Within DFT (PBEsol), rhombohedral Ru4GeSi3 [No. 146] is found to have a formation energy of -0.60 eV/atom.
Within DFT (LDA), Sn3C2Si [P3m1] is found to have a density of states within about 0.2 eV of the Fermi level of 0.298 states/eV per atom.
hexagonal Gd2O3 [P-3m1] was studied in DFT (r2SCAN), where its volume equals 14.2 Å³/atom. Experiment gives Gd2O3 (Ia-3) a volume of 15.80 Å³/atom (293 K, diffraction).
Within DFT (LDA), monoclinic Pb2SnTiS6 [No. 6] is found to have a volume of 24.0 Å³/atom.
Within DFT (PBEsol), rhombohedral Ti3VO6 [No. 146] (remark: doubtful) is found to have a density of states within about 0.2 eV of the Fermi level of 0.277 states/eV per atom.
γ-CuTi-type TiAg ((001) biaxial strain, ε = +0.75%) was studied in DFT (PBE), where its strain normal to the (001) plane equals -0.833 %.
trigonal CuZnSSe [No. 156] ((10-10) biaxial strain, ε = +2%) was studied in r²SCAN+D3(BJ), where its density of states within about 0.2 eV of the Fermi level equals 0.488 states/eV per atom and its mean Fermi velocity equals 3.784 10⁵ m/s.
hexagonal Li6CS [No. 187] was studied in MACE-MPA-0 (machine-learned potential), where its lowest optical phonon at the zone centre (negative if imaginary) equals 129.2 cm⁻¹.
W4S3Se2Te3 [Pm] (+3% biaxial strain in the (001) plane) was studied in r²SCAN+rVV10, where its computed band gap equals 0.00 eV.
Within PW91, HfZrTi2Si4 [Pm] (+1.2% biaxial strain in the (001) plane) is found to have a density of states within about 0.2 eV of the Fermi level of 0.284 states/eV per atom.
Within r²SCAN+D3(BJ), rhombohedral BiSbSe3 [No. 160] (remark: doubtful: it includes the strain energy of another functional's geometry) is found to have a formation energy of -0.34 eV/atom.
Within r²SCAN+rVV10, rhombohedral Ga5AlN6 [No. 146] is found to have an electron effective mass of 0.21 m_e.
Within PET-OMat-S (machine-learned potential), hexagonal FeBC [No. 186] ((11-20) biaxial strain, ε = +0.5%) is found to have a volume of 7.8 Å³/atom.
Within PBE+D3(BJ), monoclinic ZrVSe2Te2 [No. 6] (shear strain of +6.75% between the [010] and [001] directions) is found to have a mean distance to the nearest neighbour of 2.609 Å, a shortest distance from Zr to its first shell of neighbours of 2.615 Å and a longest distance from Zr to its first shell of neighbours of 2.935 Å.
Within DFT (PBEsol), rhombohedral SnSi3 [No. 160] (under uniaxial strain of +1.5% in the [11-20] direction, other dimensions fixed) is found to have an energy relative to the unstrained cell of 2.230 meV/atom and a uniaxial stress, positive in tension of 2.006 GPa.
Within DFT (PBEsol), tetragonal SrCuNiAs2 [No. 119] (under uniaxial strain of +3% in the [100] direction, other dimensions fixed) is found to have a mean distance to the nearest neighbour of 2.570 Å, a shortest distance from As to its first shell of neighbours of 2.393 Å and a longest distance from As to its first shell of neighbours of 2.439 Å.
Within DFT (PBEsol), trigonal ScAlN2 [No. 156] (ε_[11-20] = -1.2%, uniaxial) is found to have a volume of 12.2 Å³/atom.
chalcopyrite CuGaSe2 [I-42d] was studied in MACE-MPA-0 (machine-learned potential) (remark: without LO-TO splitting), where its highest zone-center phonon equals 223 cm-1. Experimentally, CuGaSe2 (I-42d) has a highest zone-centre phonon of 273 cm⁻¹ (chalcopyrite, single crystal, E mode, Raman).
monoclinic GaAl3N4 [No. 12] ((001) biaxial strain, ε = -1%) was studied in SevenNet-0+D3(BJ) (machine-learned potential), where its volume equals 9.9 Å³/atom.
Within GFN1-xTB (tight binding), rhombohedral In5P4As [No. 160] ((0001) biaxial strain, ε = +1.5%) is found to have an energy relative to the unstrained cell of 4.092 meV/atom and a mean in-plane stress, positive in tension of 1.627 GPa.
trigonal GaAl2As3 [No. 156] was studied in GLLB-SC, where its electron effective mass equals 0.09 m_e.
Within DFT (PBEsol), monoclinic KH2PO3S [No. 8] ((100) biaxial strain, ε = +2%) is found to have an electron effective mass of 0.45 m_e.
monoclinic Sc4YAlN6 [No. 12] was studied in optB86b-vdW, where its computed smallest direct gap equals 0.688 eV.
Within RPBE, cubic CaCd [No. 221] (constrained to the SrCd lattice) is found to have a density of states within about 0.2 eV of the Fermi level of 0.840 states/eV per atom and a mean Fermi velocity of 6.215 10⁵ m/s.
Within DFT (PBE), chalcopyrite ZnSiP2 (remark: doubtful) is found to have an electron effective mass of 0.36 m_e. In experiments on it, the electron mass is 0.11 m_e.
zinc-blende GaAs [F-43m] (+2% uniaxial strain along [110]) was studied in bond-order (force field), where its lowest optical phonon at the zone centre (negative if imaginary) equals 301.5 cm⁻¹.
Sc2InN3 [Immm] was studied in DFT (PBEsol), where its volume equals 11.7 Å³/atom.
trigonal Co3Cu4Pt [No. 156] ((0001) biaxial strain, ε = +1.6%) was studied in DFT (PBEsol), where its volume equals 11.9 Å³/atom.
Within GW (G0W0 from PBE), Cu2InGaO4 [P-3m1] is found to have a computed smallest direct gap of 2.063 eV.
orthorhombic Hf4Zr3Sn [No. 25] (ε_[010] = -1.5%, uniaxial) was studied in DFT (PBEsol), where its volume equals 21.6 Å³/atom.
Within HSE06@PBE, thortveitite-type In2Ge2O7 [No. 12] (P = 2.5 GPa) is found to have a computed smallest direct gap of 3.602 eV. Experiment gives In2Ge2O7 (C2/m) at ambient pressure a band gap of 4.43 eV.
Zn5S2Se2Te [I-4m2] (+3% uniaxial strain along [001]) was studied in DFT (LDA), where its energy relative to the unstrained cell equals 3.299 meV/atom and its uniaxial stress, positive in tension equals 1.694 GPa.